At the HSE06 hybrid DFT level, orthorhombic niobium nitride (Nb4N3) (space group No. 65) shows a volume of 11.7 Å³ per atom.

According to GGA-PBEsol, trigonal Zn3S2Se (space group No. 156) (+3% equibiaxial strain in (0001), other strain components zero) has an average nearest-neighbor distance of 2.372 Å, a shortest Se–neighbor distance in the first coordination shell of 2.450 Å and a longest Se–neighbour distance in the first coordination sphere of 2.469 Å.

According to GGA-PBEsol, monoclinic SnPb2MgTeS3 (space group No. 6) has an E_form of -0.63 eV/atom.

At the vdW-DF-cx level, cubic Ti-Sn compound Ti3Sn (space group No. 221) (-0.5% uniaxial deformation along [111]) shows an electronic density of states near the Fermi level (within about 0.2 eV) of 1.469 states/eV per atom, a strain energy Es of 0.397 meV/atom and a uniaxial tensile stress (negative in compression) of -1.123 GPa.

At the rev-vdW-DF2 level, rhombohedral ordered Hg0.5Cd0.5Se (space group No. 160) shows a lowest optical-branch frequency at the BZ center (negative for an imaginary mode) of 13.03 cm⁻¹.

According to GGA-PBEsol, RaSrSeTe (space group R3m) (remark: without LO-TO splitting) has a highest optical phonon frequency at Γ of 134 cm⁻¹.

According to r2SCAN+rVV10, 2H-WS2 (space group P63/mmc) (at 4.5 GPa) has a volume of 16.8 Å³ per atom. When WS2 (P63/mmc) at ambient pressure is measured, the volume is 17.68 Å³/atom (diffraction).

At the GGA-PBEsol level, monoclinic ordered InSn0.25Ge0.75Bi (space group No. 8) shows an E_form of 0.12 eV/atom.